First-principles data

DFT-PBEsol gives SrPbP (P4/nmm) (remark: without LO-TO splitting) a highest optical phonon frequency at Γ of 318 cm⁻¹.
rVV10 predicts that PtS₂Cl₂ (C2/m) (remark: without LO-TO splitting) has a highest optical phonon frequency at Γ of 414 cm⁻¹.
PBE0 predicts that KLa₂NbO₆ (C2/m) (remark: without LO-TO splitting) has a highest optical phonon frequency at Γ of 813 cm⁻¹.
DFT-PBEsol predicts that MgHg₂Te₃ (Imm2) (at 4 gigapascals) (remark: without LO-TO splitting) has a highest optical phonon frequency at Γ of 287 cm⁻¹.
BLYP predicts that Rb₂SeBr₄ (I4/mmm) ((110)-plane biaxial strain: +2%) (remark: without LO-TO splitting) has a highest optical phonon frequency at Γ of 156 cm⁻¹.
PET-OMat-S+D3(BJ) (machine-learned potential) predicts that NbOCl2Br (C2/m) (at 2 GPa) (remark: without LO-TO splitting) has a highest optical phonon frequency at Γ of 404 cm⁻¹.
DFT-r2SCAN predicts that MgHgSe2 (P-4m2) (+1.2% biaxial strain in the (001) plane) (remark: without LO-TO splitting) has a highest optical phonon frequency at Γ of 279 cm⁻¹.
r2SCAN+D3(BJ) gives TeP₂O₆F₂ (P-3) ((0001)-plane biaxial strain: +1%) (remark: without LO-TO splitting) a highest optical phonon frequency at Γ of 1068 cm⁻¹.
DFT-PBEsol gives CsPdO₆Cl (P312) (remark: without LO-TO splitting) a highest optical phonon frequency at Γ of 709 cm⁻¹.
DFT-PBEsol gives YV2Ga2 (I4/mmm) (remark: without LO-TO splitting) a highest optical phonon frequency at Γ of 277 cm⁻¹.
SevenNet-l3i5 (machine-learned potential) predicts that Au2Ag3 (Immm) (remark: without LO-TO splitting) has a highest optical phonon frequency at Γ of 141 cm⁻¹.
DFT-r2SCAN predicts that Sr2Pb (Fm-3m) (remark: without LO-TO splitting) has a highest optical phonon frequency at Γ of 111 cm⁻¹.
DFT-PBEsol predicts that ZrIn2Zn (I4/mmm) (remark: without LO-TO splitting) has a highest optical phonon frequency at Γ of 184 cm⁻¹.
DFT-r2SCAN gives wurtzite MgSe (P63mc) (-1.2% biaxial strain in the (10-10) plane) (remark: without LO-TO splitting) a highest optical phonon frequency at Γ of 303 cm⁻¹.
DFT-PBEsol gives 8H-ZnS (P63mc) (-3.6% biaxial strain in the (10-10) plane, other dimensions held) (remark: without LO-TO splitting) a highest optical phonon frequency at Γ of 375 cm⁻¹. When unstrained ZnS (F-43m) is measured, the highest zone-centre phonon is 277 cm⁻¹ (Raman scattering at room temperature).
DFT-HSE06 predicts that VPt3 (Pm-3m) (-1% uniaxial strain along [111]) (remark: without LO-TO splitting) has a highest optical phonon frequency at Γ of 211 cm⁻¹.
DFT-PBEsol predicts that ZrIrSb (F-43m) (remark: without LO-TO splitting) has a highest optical phonon frequency at Γ of 203 cm⁻¹.
DFT-PBEsol predicts that Fr₂RhF₅ (P4/mmm) ((001)-plane biaxial strain: -1%) (remark: without LO-TO splitting) has a highest optical phonon frequency at Γ of 503 cm⁻¹.
DFT-r2SCAN gives LiAgB2Se4 (I-4) (remark: without LO-TO splitting) a highest optical phonon frequency at Γ of 592 cm⁻¹.
DFT-HSE06 predicts that Ta2NbAsP2 (Amm2) (-2% uniaxial strain along [001]) (remark: without LO-TO splitting) has a highest optical phonon frequency at Γ of 388 cm⁻¹.
PET-OMat-S (machine-learned potential) gives InGa₃N₃As (Cm) ((010)-plane biaxial strain: +1%) (remark: without LO-TO splitting) a highest optical phonon frequency at Γ of 564 cm⁻¹.
HISS gives In₂SbS (P4/mmm) (remark: doubtful: the k-mesh, or the interpolation on it, may be too coarse; without LO-TO splitting) a highest optical phonon frequency at Γ of 177 cm⁻¹.
DFT-PBEsol predicts that Sn₄GeTe₅ (R-3m) (remark: without LO-TO splitting) has a highest optical phonon frequency at Γ of 146 cm⁻¹.
DFT (LDA) gives Ca₂AuBi (Fm-3m) (remark: without LO-TO splitting) a highest optical phonon frequency at Γ of 181 cm⁻¹.